Within HSE, MgTiCu4 (F-43m, no. 216) is found to have a formation energy per atom of 0.0 eV per atom.
Within PBEsol+SOC, AlB2-type niobium diboride (P6/mmm, no. 191) (-1.6% biaxial strain in the (10-10) plane) (remark: without LO-TO splitting) is found to have a maximum zone-center phonon frequency (no LO-TO splitting) of 859 cm⁻¹.
Within MS-B86bl, MgHg5S2Te4 (P3m1, no. 156) (at 6 GPa) is found to have a cell volume per atom of 29 A^3/atom.
Mn3FeNi2 (P4/mmm, no. 123) (+1.5% biaxial strain in the (110) plane) was studied in r²SCAN, where its a-axis length equals 2.916 Å, its cell length c equals 8.876 Å, its crystallographic density Dx equals 7.437 g/cm3, its mean NN distance equals 2.517 Å, its distance from nickel to the closest atom in its first coordination shell equals 2.501 Å and its longest Ni bond length in the first coordination shell equals 3.006 Å.
In experiments on unstrained VRh (P4/mmm), the volume is 13.58 Å³/atom (diffraction). VRh (Cmmm, no. 65) (+3% biaxial strain in the (100) plane) was studied in r²SCAN, where its cell volume per atom equals 14 A^3/atom.
YZrB4 (P6/mmm, no. 191) (1 + 1 superlattice) was studied in r²SCAN, where its crystallographic density Dx equals 5.549 g/cm3, its mean NN distance equals 2.116 Å, its a-axis length equals 3.219 Å, its cell length c equals 7.449 Å, its average nearest-neighbor distance around Y (CN = 12) equals 2.710 Å and its average nearest-neighbor distance around Zr (CN = 12) equals 2.554 Å.
Within PET-OMat-S (machine-learned potential), Sc4Au3In (R-3m, no. 166) (+1% biaxial strain in the (10-10) plane) is found to have a cell volume per atom of 21 A^3/atom.
Cs3NbO2S2 (Imm2) was studied in r²SCAN, where its formation energy per atom equals -1.9 eV per atom.
Within r²SCAN, Pt2Mo-type VNi2 (Immm, no. 71) (+1.6% biaxial strain in the (010) plane) is found to have a longest Ni bond length in the first coordination shell of 2.559 Å and an out-of-plane strain ε⊥ for the (010) orientation of -2.192 %.
Within mBEEF, AgMn2AlO4 (I-42m, no. 121) (remark: not the ground state) is found to have a formation energy per atom of -2.0 eV per atom.
Within r²SCAN, PbGe3 (R3m, no. 160) is found to have a mean density of states in a window of roughly ±0.2 eV centred on EF of 0.106 states/eV per atom.
Within GGA-PBEsol, CdHgZn5Te7 (R3m, no. 160) is found to have an electron effective mass m* of 0.05 m₀.